gallium tantalate (C2/m, No. 12), (110) surface, film 10.8 angstroms in thickness
functional: SCAN
computed bandgap: 4.2 eV
measured: bulk GaTaO4 (P2/c): band gap 4.61 eV (powder, diffuse reflectance)

Cu1 S2 Zn1 (P-4m2, No. 115)
functional: r2SCAN
computed bandgap: 0.0 eV